Calculations on trigonal GaAlN2 (space group P3m1) with PBE yield a static k value of 9.7.
Calculations on trigonal Cd3SeTe2 (space group P-3m1) with PBEsol yield an average volume per atom of 25.5 Å^3/atom.
Calculations on tetragonal Pd5TlSe (space group P4/mmm) with r2SCAN yield an average volume per atom of 16.9 Å^3/atom.
Calculations on SnGeO2 (space group P4/nmm) with rev-vdW-DF2 yield a hole effective mass (harmonic mean over directions) of 2.735 m_0.
In experiments on CrB (Cmcm), a = 2.96, b = 7.81, c = 2.94 Å (diffraction, on the paper's own axes). In experiments on unstrained CrB (orthorhombic, Cmcm), the density is 6.17 g/cm³. Calculations on orthorhombic CrB (-1% uniaxial strain parallel to [010]) with r2SCAN yield a lattice parameter a of 2.912 Å, a length of lattice vector b of 7.716 Å, a c lattice constant of 2.906 Å, a mass per unit volume of 6.388 g cm⁻³, an average distance from each atom to its closest neighbor of 1.958 Å and a minimum first-shell distance around B of 1.768 Å.
Calculations on rhombohedral In2GaAlSe6 (space group R3) with PBEsol yield a mass per unit volume of 5.756 g cm⁻³, an average distance from each atom to its closest neighbor of 2.584 Å, a lattice parameter a of 6.684 Å and a c lattice constant of 17.90 Å.
With PBEsol, we obtain for monoclinic WMo2N3 (space group C2/m) ((001)-plane biaxial strain: +3%, cell clamped out of plane) a DOS within ~0.4 eV of EF of 0.483 states/eV per atom, an elastic strain energy of 43.62 meV/atom and a mean biaxial stress (tension positive) of 22.26 GPa.
Calculations on zinc-blende AlP (space group F-43m) ((001) in-plane biaxial strain of +0.8%) with PBE+D3(BJ) yield an electron effective mass m* of 0.33 m_0.
Calculations on SrMg2N2 (space group P4mm) with AM05 (remark: without LO-TO splitting) yield an ω_max(Γ) of 605 cm^-1.
With PET-MAD-S 1.6 (machine-learned potential), we obtain for trigonal Au3In2 (space group P-3m1) ((0001) in-plane biaxial strain of +1.2%) an average volume per atom of 21.6 Å^3/atom.
With PBEsol, we obtain for monoclinic Cu2Nb4O11 (space group C2/m) (remark: doubtful) an electron effective mass m* of 1.52 m_0.
With r2SCAN, we obtain for monoclinic ZrTi2NbSi8 (space group Pm) (-2% uniaxial strain parallel to [100]) an average volume per atom of 14.9 Å^3/atom.
Calculations on tetragonal BaCdVO4 (space group I4mm) with LDA+U yield a total magnetic moment per atom of 0.14 μB/atom.
Experimentally, SiC (phase not stated) has a formation enthalpy of -65.3 kJ/mol (298 K, marked uncertain). Calculations on 2H-SiC (space group P63mc) with MACE-MPA-0 (machine-learned potential) yield a ΔEf of -0.27 eV atom⁻¹.
With r2SCAN, we obtain for tetragonal Fe4CoPtNi2 (space group P4/mmm) a ΔEf of -0.14 eV atom⁻¹.
Calculations on trigonal SnPb2Si3Ge6 (space group P31m) ((0001)-plane biaxial strain: -2.4%, cell clamped out of plane) with PBEsol yield an elastic strain energy of 14.23 meV/atom and a mean biaxial stress (tension positive) of -3.930 GPa.
In the lab, unstrained Na4TeO5 (P-1) shows a volume of 11.88 Å³/atom (diffraction). Calculations on Na4TeO5 (space group P-1) (+3.6% biaxial strain in the (001) plane) with MACE-MPA-0 (machine-learned potential) yield an average volume per atom of 13.7 Å^3/atom.
With PBE, we obtain for Ti5Mn2C3 (space group R-3m) a total magnetic moment per atom of 0.00 μB/atom.
Calculations on trigonal Zn3SSeTe (space group P3m1) with PBE (remark: without LO-TO splitting) yield an ω_max(Γ) of 293 cm^-1.
With SevenNet-0 (machine-learned potential), we obtain for TiMoCN (space group R3m) a ΔEf of -0.82 eV atom⁻¹.
Calculations on In3As2Sb (space group P3m1) with r2SCAN yield a ΔEf of -0.33 eV atom⁻¹.
Calculations on γ-Y2Si2O7 with PBE yield a ΔEf of -3.22 eV atom⁻¹.
Calculations on tetragonal HfTa2O6 (space group I4/mmm) with r2SCAN (remark: doubtful: it includes the strain energy of another functional's geometry) yield a ΔEf of -2.96 eV atom⁻¹.
With TPSS, we obtain for trigonal SnSbBr (space group P3m1) a calculated E_gap of 0.00 eV.
When Al0.25Ga0.75N (alloy, amorphous) is measured, the optical gap is 4.1 eV (film, from transmission cutoff near 300 nm, UV-visible transmission). Calculations on monoclinic Ga3AlN4 (space group Cm) (-3% uniaxial strain parallel to [001]) with vdW-DF yield a calculated E_gap of 2.62 eV.
Calculations on fluorite CdF2 (space group Fm-3m) (-4.5% uniaxial strain parallel to [110]) with vdW-DF-C09 (remark: doubtful) yield a hole effective mass (harmonic mean over directions) of 2.829 m_0.
With PET-OMat-S (machine-learned potential), we obtain for orthorhombic Al7PAs6 (space group Imm2) a lowest ω_opt(Γ) (< 0 if imaginary) of 59.58 cm^-1.
Calculations on trigonal ZnNiSb2 (space group P-3m1) (fixed AuNiSb2 cell) with PBEsol yield a calculated E_gap of 0.00 eV.
With PBE, we obtain for MgCd2STe2 (space group Imm2) (+1% biaxial strain in the (100) plane) (remark: doubtful) a static k value of 10.9.
With PET-OMat-S (machine-learned potential), we obtain for cubic FePd (space group Pm-3m) (remark: not the ground state; without LO-TO splitting) an ω_max(Γ) of 179 cm^-1.
With PET-OMat-S (machine-learned potential), we obtain for tetragonal ThPt2Ge2 (space group P4/nmm) an average volume per atom of 19.4 Å^3/atom.
Calculations on a sheet of GaTeCl with PBE0@PBE yield a calculated minimum direct band gap of 3.850 eV.